{"formula": "Hf2 O8 Si1 V1", "sg": "P4̄m2", "case": "under 1.5 GPa", "xc": "MACE-MPA-0 (machine-learned potential)", "volume per atom [A^3/atom]": 10}
{"formula": "As2 Ge1 K1 Na1", "sg": "Ima2", "xc": "DFT (PBE)", "volume per atom [A^3/atom]": 29}
{"formula": "HfTiSe4", "sg": "Cmmm", "xc": "DFT (PBEsol)", "volume per atom [A^3/atom]": 24}
{"formula": "Si1 Ta1 V1", "sg": "Pnma", "xc": "DFT (PBE)", "volume per atom [A^3/atom]": 15}
{"formula": "Hf1 O4 W1", "sg": "P2₁", "case": "(001) in-plane biaxial strain of +1.5%", "xc": "PET-MAD-S 1.6 (machine-learned potential)", "volume per atom [A^3/atom]": 11}
{"formula": "In2 N5 Sc2 Y1", "sg": "Immm", "xc": "DFT (PBEsol)", "volume per atom [A^3/atom]": 12}
{"formula": "Hf1 Mo4 N6 Zr1", "sg": "P3̄m1", "case": "ε_[0001] = -1%, uniaxial", "xc": "DFT (PBEsol)", "volume per atom [A^3/atom]": 10}
{"formula": "Al1 As2 In3 Sb2", "sg": "C2", "xc": "DFT (r2SCAN)", "volume per atom [A^3/atom]": 30}
{"formula": "Al4 Ga4 N7 P1", "sg": "Cm", "xc": "DFT (PBEsol)", "volume per atom [A^3/atom]": 12}
{"formula": "In1 Sb1", "sg": "P6̄m2", "xc": "MACE-MPA-0 (machine-learned potential)", "volume per atom [A^3/atom]": 28, "experimental value": "In1 Sb1 (F-43m): volume 34.12 Å³/atom (diffraction)"}
{"formula": "ordered Si₀.₅Ge₀.₅O₂", "sg": "P2₁", "case": "(001) in-plane biaxial strain of -3%", "xc": "CHGNet 0.3.0 (machine-learned potential)", "volume per atom [A^3/atom]": 15}
{"formula": "BiSeCl", "sg": "Pnma", "xc": "PET-OMAD-S (machine-learned potential)", "volume per atom [A^3/atom]": 28}
{"formula": "Ge1 Si3 Ta1 W3", "sg": "Pmm2", "case": "(100) in-plane biaxial strain of -2.4%", "xc": "DFT (PBEsol)", "volume per atom [A^3/atom]": 15}
{"formula": "V3B4", "sg": "Immm", "case": "-1.6% biaxial strain in the (001) plane", "xc": "MACE-MPA-0 (machine-learned potential)", "volume per atom [A^3/atom]": 8, "experimental value": "unstrained V3B4 (Immm): volume 8.62 Å³/atom (295 K, diffraction)"}
{"formula": "Ge5Si3", "sg": "P3m1", "case": "-0.8% uniaxial strain along [11-20]", "xc": "GFN1-xTB (tight binding)", "volume per atom [A^3/atom]": 23}
{"formula": "Ba2Sc4HfZrO12", "sg": "Pm", "case": "at 4 GPa", "xc": "MACE-MPA-0 (machine-learned potential)", "volume per atom [A^3/atom]": 13}
{"formula": "rock-salt CrN", "sg": "Fm-3m", "xc": "DFT (PBEsol)", "remark": "not the ground state", "volume per atom [A^3/atom]": 8, "experimental value": "volume 8.92 Å³/atom (diffraction)"}
{"formula": "Mo2 N3 Nb1", "sg": "P6̄", "case": "ε_[0001] = +0.75%, uniaxial", "xc": "DFT (r2SCAN)", "volume per atom [A^3/atom]": 11}
{"formula": "Al2 Ir1", "sg": "P4/mmm", "case": "(001) in-plane biaxial strain of +2%", "xc": "DFT (PBE)", "volume per atom [A^3/atom]": 18}
{"formula": "cadmoselite (CdSe)", "xc": "PET-OMAD-S (machine-learned potential)", "volume per atom [A^3/atom]": 28, "experimental value": "volume 28.05 Å³/atom (diffraction)"}
{"formula": "Ca1 Fe1 La2 O6", "sg": "R3̄", "xc": "DFT (PBEsol)", "volume per atom [A^3/atom]": 13}
{"formula": "S2 Se1 Zn3", "sg": "P3m1", "case": "under 6 GPa", "xc": "SevenNet-0 (machine-learned potential)", "volume per atom [A^3/atom]": 20}
{"formula": "Ta1 W3", "sg": "P2/m", "xc": "PET-MAD-S 1.6 (machine-learned potential)", "volume per atom [A^3/atom]": 16}
{"formula": "La2 N1 P1", "sg": "R3̄m", "case": "(0001) in-plane biaxial strain of -1.5%", "xc": "vdW-DF2", "volume per atom [A^3/atom]": 24}